Calculated properties

With PET-OMat-S (machine-learned potential), we obtain for PdPt2Ni9 (Cmmm) a volume of 12.1 Å³ per atom.
Calculations on AlKSTe (Pmm2, No. 25) (at 4.5 GPa) with PBE+D4 yield a volume of 28.3 Å³ per atom.
Calculations on Si7C (P-43m, No. 215) with GFN1-xTB (tight binding) yield a volume of 18.9 Å³ per atom.
With PET-OMat-S (machine-learned potential), we obtain for Ti2NbN3 (P-3m1) (-1.5% uniaxial strain along [0001]) a volume of 10.0 Å³ per atom.
Calculations on La2Y2N3F3 (Pm) with SevenNet-l3i5+D3(BJ) (machine-learned potential) yield a volume of 16.0 Å³ per atom.
With r2SCAN, we obtain for Ti6SiSb (P-6m2, No. 187) (at 7.5 GPa) a volume of 15.8 Å³ per atom.
With PET-OMat-S (machine-learned potential), we obtain for Al4GaInSb6 (P3m1, No. 156) a volume of 31.2 Å³ per atom.
Calculations on Si3CGe2 (P3m1) with PBE yield a volume of 17.9 Å³ per atom.
Calculations on InBPAs (P3m1) with LDA yield a volume of 18.7 Å³ per atom.
With r²SCAN+D3(BJ), we obtain for ZrTaSnSe6 (P3m1) (+0.5% uniaxial strain along [11-20]) a volume of 24.6 Å³ per atom.
Calculations on rock-salt HfN (Fm-3m) (+1.2% biaxial strain in the (111) plane) with PBEsol yield a volume of 11.6 Å³ per atom. As measured, unstrained HfN (Fm-3m) has a volume of 11.53 Å³/atom (diffraction).
Calculations on rock-salt LiCl (-1% biaxial strain in the (001) plane) with PBE+D4 yield a volume of 16.2 Å³ per atom. Measurements on unstrained LiCl (Fm-3m) find a volume of 17.00 Å³/atom (diffraction).
With PBE, we obtain for wurtzite AlN (+1.2% uniaxial strain along [11-20]) a volume of 10.7 Å³ per atom. Experiment gives unstrained AlN (P63mc) a volume of 10.43 Å³/atom (diffraction).
Calculations on rock-salt InN (Fm-3m) with WC yield a volume of 12.8 Å³ per atom. Experimentally, InN (P63mc) has a volume of 15.39 Å³/atom (diffraction).
With EAM (force field), we obtain for face-centered cubic Au a volume of 16.9 Å³ per atom. Measurements on Au (Fm-3m) find a volume of 16.96 Å³/atom (diffraction).
With PET-OMAD-S (machine-learned potential), we obtain for SnSi11 (Cm, No. 8) (-0.75% uniaxial strain along [001]) a volume of 20.9 Å³ per atom.
With SevenNet-l3i5 (machine-learned potential), we obtain for rock-salt SnS (-1% biaxial strain in the (001) plane) a volume of 24.6 Å³ per atom. Experimentally, unstrained SnS (Fm-3m) has a volume of 24.39 Å³/atom (diffraction).
Calculations on Hg7S6Se (Imm2, No. 44) with PBEsol yield a volume of 26.0 Å³ per atom.
Calculations on Ir2Pt2GeSi3 (Pm, No. 6) with PBEsol yield a volume of 15.0 Å³ per atom.
Calculations on W4Ta (C2/m, No. 12) (+2.4% biaxial strain in the (001) plane) with PET-OMat-S (machine-learned potential) yield a volume of 16.9 Å³ per atom.
With PBE, we obtain for TaVSe5 (Pmm2) a volume of 34.5 Å³ per atom.
With PBEsol, we obtain for MgZnSiO4 (Imma) (-2.4% uniaxial strain along [010]) a volume of 9.5 Å³ per atom.
With LDA, we obtain for CsCl-type CoSi (Pm-3m, No. 221) (+2.4% biaxial strain in the (111) plane) a volume of 10.4 Å³ per atom.
Calculations on AgPd3 (I4/mmm, No. 139) with EAM (force field) yield a volume of 15.2 Å³ per atom.
With PBEsol, we obtain for HfTi7Si8 (Fmmm) (+2% biaxial strain in the (100) plane) a volume of 14.8 Å³ per atom.
Calculations on MnCrB8 (C2/m, No. 12) (+1.5% biaxial strain in the (001) plane) with MACE-MPA-0 (machine-learned potential) yield a volume of 7.6 Å³ per atom.
With EAM (force field), we obtain for hcp Ru (-2.4% biaxial strain in the (10-10) plane) a volume of 13.3 Å³ per atom. Measurements on unstrained Ru (P63/mmc) find a volume of 13.55 Å³/atom (diffraction).
With PBEsol, we obtain for ZnPdFe2 (P4/mmm, No. 123) (remark: not the ground state) a volume of 12.9 Å³ per atom.
Calculations on PbTiO3 (Amm2) with PBE yield a volume of 13.1 Å³ per atom. In the lab, PbTiO3 (P4mm) shows a volume of 12.62 Å³/atom (298 K, diffraction).
Calculations on palmierite-type Sr3P2O8 (-1% uniaxial strain along [11-20]) with LAK yield a volume of 12.9 Å³ per atom. In the lab, unstrained Sr3P2O8 (R-3m) shows a volume of 12.76 Å³/atom (diffraction).
With non-SCC DFTB (tight binding), we obtain for α-quartz SiO2 (+3% uniaxial strain along [0001]) a volume of 12.7 Å³ per atom. In the lab, unstrained SiO2 (P3221) shows a volume of 12.57 Å³/atom (diffraction).
With PBEsol, we obtain for ordered Si0.25Ge1.75Mo (Pm, No. 6) a volume of 15.3 Å³ per atom.